| formula | space group | system | method | remark | V/N [Å³ per atom] | lab value |
|---|---|---|---|---|---|---|
| Ge4 Hf3 Sb4 Sc1 | Amm2 | - | PET-OMat-S (machine-learned potential) | - | 21.2 | - |
| Ni3B2 | Imma | - | PET-OMat-S (machine-learned potential) | - | 9.4 | - |
| In6AlSb7 | R3m | - | r2SCAN | - | 34.4 | - |
| As8 Te3 | R-3m | at a pressure of 0.5 GPa | rev-vdW-DF2 | - | 24.2 | - |
| Au3Mg | I4/mmm | - | LDA | - | 16.5 | Au3Mg (Cmcm): volume 16.92 Å³/atom (diffraction) |
| Ag3Cu5 | Cm | - | PET-MAD-S 1.6 (machine-learned potential) | - | 13.9 | - |
| Ag2 Cu2 Pd5 Sn3 | Imm2 | - | PBEsol | - | 15.9 | - |
| Co6 Ga4 Li1 Zn1 | I4/mmm | +1% (100) biaxial strain | HSE06 | - | 11.5 | - |
| Pd1 Sn1 Zr6 | P3 | - | r2SCAN | - | 21.3 | - |
| O2 Sc6 Sn1 Zr1 | Cm | - | PBEsol | - | 18.0 | - |
| V3AlN2 | P63/mmc | - | r2SCAN+rVV10 | - | 10.6 | - |
| SrCaLu4O8 | Amm2 | - | r2SCAN | - | 13.8 | - |
| UCdO4 | R-3m | +4.5% biaxial strain in the (0001) plane | mBEEF | - | 13.1 | unstrained UCdO4 (Cmmm): volume 14.09 Å³/atom (diffraction) |
| K1 O3 Ru1 | P21/m | - | PBEsol | - | 14.0 | - |
| As1 H1 In1 Rb1 | P63mc | - | vdW-DF3-opt1 | - | 25.7 | - |
| Au1 F6 P1 | Fm-3m | - | r2SCAN | doubtful | 17.5 | - |
| Ag1 Te2 Zn1 | I-42d | uniaxially strained by +1.5% along [110] | PET-OMat-S (machine-learned potential) | - | 30.7 | - |
| Au5 Pt1 | P-62m | - | r2SCAN | - | 17.1 | - |
| La2 O2 Y1 | I4/mmm | uniaxially strained by +3.6% along [100] | r2SCAN | - | 30.0 | - |
| AuInSSe | P4mm | - | PBEsol | - | 20.6 | - |
| Mo1 Nb1 S6 Ta1 | Cm | - | r2SCAN+D3(BJ) | - | 19.4 | - |
| Al2 Ga2 In2 Se1 Te5 | Cm | uniaxially strained by +3% along [010] | MACE-MPA-0+D3(BJ) (machine-learned potential) | - | 31.4 | - |
| Pt1 S3 Se1 W1 | P3m1 | - | rVV10 | - | 20.0 | - |
| stannite-type Cu2HgSiTe4 | - | at a pressure of 1 GPa | r2SCAN | - | 27.5 | - |